Computed values

HfZr3O8 (Pmm2), +0.8% biaxial strain in the (100) plane by HSE06@PBE => computed band gap 6.15 eV
LiSrGaP<sub>2</sub> (I-4m2), +2% uniaxial strain along [110], other dimensions held by HSE06@PBE => computed band gap 1.26 eV
B2 LaCd by vdW-DF => computed band gap 0.00 eV
Lu<sub>2</sub>YSc<sub>3</sub>O<sub>9</sub> (P3m1), +3% biaxial strain in the (0001) plane by hybrid DFT (HSE06) => computed band gap 4.99 eV
Al<sub>3</sub>NP<sub>2</sub> (P3m1) by hybrid DFT (HSE06) => computed band gap 0.94 eV
orthorhombic SiS2 (Ibam) by WC => computed band gap 2.53 eV
Co<sub>7</sub>Ni (Pmm2), +0.75% biaxial strain in the (001) plane by WC => computed band gap 0.00 eV
normal spinel Mg<sub>2</sub>SnO<sub>4</sub>, at 10 GPa by DFT (PBE) => computed band gap 2.26 eV
ordered In<sub>0.75</sub>Al<sub>0.25</sub>P<sub>0.75</sub>As<sub>0.25</sub> (Amm2), on the lattice of In3AlP3Sb by DFT (LDA) => computed band gap 0.00 eV
Hf<sub>2</sub>CB (R-3m), on the lattice of Hf2CN by DFT (PBE) => computed band gap 0.00 eV
Sr<sub>2</sub>CdReO<sub>6</sub> (Fm-3m) by WC => computed band gap 0.00 eV
ZnSiO3 (Ibam) by DFT (PBEsol) => computed band gap 3.36 eV
AuBi (P3m1), on the lattice of AuIn by DFT (PBE) => computed band gap 0.00 eV
Cd<sub>3</sub>SeTe<sub>2</sub> (I-4m2) by hybrid DFT (HSE06) => computed band gap 1.45 eV
Cs2AgGaCl6 (Fm-3m) by AM05 => computed band gap 0.68 eV
2H-SiC (P6<sub>3</sub>mc), started as wurtzite by GW (G0W0@PBE) => computed band gap 3.14 eV; vs experiment: band gap = 3.2 eV (2H)
ordered Ge<sub>0.5</sub>Si<sub>0.5</sub>O<sub>2</sub> (Cmmm), +3.38% shear strain between [001] and [100] by hybrid DFT (HSE06) => computed band gap 5.11 eV
SnSi<sub>2</sub>O<sub>6</sub> (C2), at 3 GPa by HSE06@PBE => computed band gap 5.32 eV
wurtzite BP (P6<sub>3</sub>mc), +2% biaxial strain in the (0001) plane by GLLB-SC => computed band gap 1.66 eV; vs experiment: unstrained BP (zinc blende, F-43m): band gap = 2.0 eV
diamond (C) by GW (G0W0@PBEsol) => computed band gap 5.52 eV; vs experiment: band gap = 5.5 eV (diamond)
AuCuAl<sub>4</sub> (I422), +2% uniaxial strain along [001] by DFT (PBE) => computed band gap 0.00 eV
Cu<sub>3</sub>TeS<sub>3</sub>Cl (R3m), -0.8% biaxial strain in the (0001) plane by LDA+SOC => computed band gap 0.65 eV
AlB<sub>5</sub>P<sub>6</sub> (Amm2) by optB88-vdW => computed band gap 0.00 eV
MgS (P63mc), at 6 GPa by HSE06@PBE => computed band gap 4.92 eV
Al<sub>3</sub>NO<sub>3</sub> (R-3m), +1% uniaxial strain along [0001] by DFT (PBE) => computed band gap 4.05 eV
TiSnS<sub>4</sub>, atomically thin sheet by DFT (r2SCAN) => computed band gap 0.40 eV
Pb<sub>3</sub>Zr<sub>2</sub>TiO<sub>9</sub> (Amm2), -4.5% biaxial strain in the (100) plane, other dimensions held by r2SCAN+rVV10 => computed band gap 3.03 eV
ScInAl<sub>2</sub>As<sub>4</sub> (P4/mmm) by LAK => computed band gap 0.00 eV
Pd<sub>3</sub>PtGe<sub>2</sub>Si<sub>2</sub> (Pm) by RPBE => computed band gap 0.00 eV
NiMoSi (P-62m), at 3 GPa by DFT (PBE) => computed band gap 0.00 eV
CdTeMoO<sub>6</sub> (P-42<sub>1</sub>m), +2% biaxial strain in the (001) plane by optB88-vdW => computed band gap 3.09 eV; vs experiment: unstrained CdTeMoO6 (tetragonal, P-421m): band gap = 3.59 eV
W<sub>5</sub>Ta (Cmmm) by DFT (PBE) => computed band gap 0.00 eV